First-principles data

indium arsenide, film with its surfaces parallel to the (110) planes, thickness ≈ 9 Å, P substituted for the outermost As / HSE06@PBE / computed smallest direct gap 1.308 eV
MgAl2S2Se2 [I4_1md] / LDA / computed widest gap near the Fermi level 1.672 eV / computed gap between filled and empty levels 1.672 eV
antifluorite potassium hexachloroplatinate / GGA-PBE / volume 27.6 Å³/atom; vs measured: volume 24.95 Å³/atom (8 K, diffraction)
RhIrO4(100) slab [Cmmm], 9.6 Å thick / GGA-PBE / surface energy 1.51 J/m2